First-principles data

Compound, Symmetry, Case, Functional, Remark, Result, experiment
CaCoAlSi₂, "I4̄m2, no. 119", -, r2SCAN meta-GGA, without LO-TO splitting, highest-frequency Γ mode without LO–TO splitting 440 1/cm, -
Ca₂BiSb₂, "Immm, no. 71", under biaxial strain of -1.2% in the (100) plane, PBEsol+D3(BJ), -, volume per atom 28 A^3/atom, -
Pt₃Ni₂Cu, "P4/mmm, no. 123", -, PET-OMat-S (machine-learned potential), -, volume per atom 13 A^3/atom, -
RbAlTe₂, "I4/mcm, no. 140", fixed KAlTe₂ cell, r2SCAN meta-GGA, -, calculated Eg (direct) 2.356 eV, -
NaGaTe₂, "I4/mcm, no. 140", -, CAM-B3LYP, -, calculated bandgap energy 3.5 eV, -
Na₄BaSb₂, "R3̄m, no. 166", -, WC, -, effective mass of electrons 0.09 m₀, -
MoRu₃, "P6₃/mmc, no. 194", -, r2SCAN meta-GGA, -, ρ(300 K) 23 micro-ohm cm, -
YLuV₂O₈, "I4̄, no. 82", -, HSE06 hybrid DFT, doubtful, effective mass of electrons 2.41 m₀, -
4H-tin disulfide, "P6₃mc, no. 186", applied [11̄00]–[112̄0] shear of +1.5%, r2SCAN+D3(BJ)-ATM, -, E_strain 0.806 meV atom⁻¹; shear stress σs 0.740 GPa, -
LaAg₄In₂, "I4/mmm, no. 139", -, DFT (PBEsol), -, volume per atom 21 A^3/atom, -
Zr3PtSe8, P-3m1, at 3 GPa, rVV10, -, density of states within about 0.4 eV of the Fermi energy 0.210 states/eV per atom, -
LiTiPdAl, F-43m, -, HSE06 hybrid DFT, -, calculated Eg (direct) 1.627 eV; orientationally averaged effective hole mass (harmonic average) 0.916 m₀, -
Zr₆AgGa, "Pm3̄, no. 200", -, DFT (PBEsol), -, isotropic Poisson ratio (VRH) 0.282; polycrystalline longitudinal elastic wave velocity vl 5.022 km s⁻¹; transverse elastic wave velocity in the polycrystal 2.765 km s⁻¹; elastic Debye temperature θD 336.8 K, -
InGa₃P₂Sb₂, "P4̄m2, no. 115", under biaxial strain of -2% in the (001) plane, HSE06 hybrid DFT, -, calculated bandgap energy 0.8 eV, -
silver chloride, "P6₃/mmc, no. 194", -, r2SCAN meta-GGA, -, frequency of the lowest Γ-point optical mode (negative values denote imaginary frequencies) -50.76 1/cm, -
Nb4B2SnS, P-6m2, -, PET-OMat-S (machine-learned potential), -, frequency of the lowest Γ-point optical mode (negative values denote imaginary frequencies) 94.84 1/cm, -
barium metatantalate, "C2/m, no. 12", -, r2SCAN+D3(BJ), -, calculated bandgap energy 4.5 eV, BaTa2O6 (orthorhombic): band gap = 4.1 eV
RbLi₂InBr₅Cl, "P1, no. 1", P = 2 GPa, r2SCAN meta-GGA, -, static dielectric constant ε0 6, -
Ba₂BO₃Br, "P321, no. 150", -, SevenNet-0 (machine-learned potential), -, heat of formation -2.7 eV atom⁻¹, -
Ruddlesden-Popper Ba2ZrO4, I4/mmm, -, r2SCAN meta-GGA, -, volume per atom 17 A^3/atom, volume = 17.16 Å³/atom (diffraction)
BaTi₂P₂, "I4/mmm, no. 139", -, HSE06 hybrid DFT, -, frequency of the lowest Γ-point optical mode (negative values denote imaginary frequencies) 83.73 1/cm, -
Li₂BaSrSb₂, "P4̄m2, no. 115", -, SevenNet-l3i5 (machine-learned potential), -, volume per atom 35 A^3/atom, -
2H delafossite copper gallium oxide, -, -, DFT-LDA, -, heat of formation -1.6 eV atom⁻¹, -
Ca2ZnO2ClBr, I4mm, -, SevenNet-l3i5+D3(BJ) (machine-learned potential), -, compression modulus 56 GPa, -
CV₂, "P3̄m1, no. 164", applied [0001]–[11̄00] shear of +1.8%, DFT-LDA, -, calculated bandgap energy 0.0 eV, "unstrained VC0.5 (alloy, orthorhombic, Pbcn): band gap = 0 eV (a metal, no gap)"
La₂Co₂PbSi, "P4mm, no. 99", -, r2SCAN+rVV10, -, density of states within about 0.2 eV of the Fermi energy 0.510 states/eV per atom; degree of spin polarisation around EF -22.55 %; max. atomic spin moment ms 1.551 Bohr magnetons, -
Ag₂InAuSn₂, "P4̄m2, no. 115", -, BLYP, -, heat of formation 0.0 eV atom⁻¹, -
HfSnS₄, "P3̄m1, no. 164", under biaxial strain of +1.5% in the (0001) plane, CAM-B3LYP, -, calculated bandgap energy 4.8 eV, -
NbWB₂, "Pmc2₁, no. 26", -, PBEsol+DMFT, -, long-time d-shell moment in the paramagnet (maximum over sites) 0.027 Bohr magnetons; largest instantaneous d-shell magnetic moment 1.674 Bohr magnetons; quasi-particle mass in units of the bare band mass 1.030, -
SrCaCuGa, "Amm2, no. 38", fixed SrCaPdGa cell, DFT (PBEsol), -, ρ(300 K) 31 micro-ohm cm, -
Mg₅Se₂Te₃, "I4̄m2, no. 119", uniaxial [001] strain of -0.8%, TM, -, E_strain 0.098 meV atom⁻¹; σ_uniaxial (tensile > 0) -0.128 GPa, -
Ta₃P₅, "Cmcm, no. 63", under biaxial strain of +1.5% in the (010) plane, r2SCAN meta-GGA, -, maximum first-shell Ta–neighbour separation r_max 2.549 Å; strain perpendicular to the (010) plane -0.901 %, -